Simulation summary

crystal	space group	functional	volume [A^3/atom]	lab value
CsMn2P2	I4/mmm	PET-OMat-S (machine-learned potential)	22	volume = 23.87 Å³/atom (diffraction)
Al4SnGeSi2O14	Cm	r²SCAN	11	-
NaNbO3	R3c	PBE	13	volume = 11.93 Å³/atom (84 K, diffraction)
TiAlSi	No. 6	r²SCAN	15	-
NaHg	No. 63	PET-OMat-S (machine-learned potential)	27	volume = 25.26 Å³/atom (diffraction)
orthorhombic ZnSiN2	Pna21	PBE+D3(BJ)	10	-
Co3Ni3Sn4Te2S2	No. 8	PBEsol	17	-
LaSiGeNbO8	No. 119	r²SCAN	12	-
In3P2As	No. 44	PBE	27	-
ordered Mg0.75Zn0.25F2	No. 71	SevenNet-l3i5+D3(BJ) (machine-learned potential)	11	-
Li2IrReO6	R-3	MACE-MPA-0 (machine-learned potential)	10	-
cubic perovskite cesium cadmium fluoride	No. 221	PBE	19	-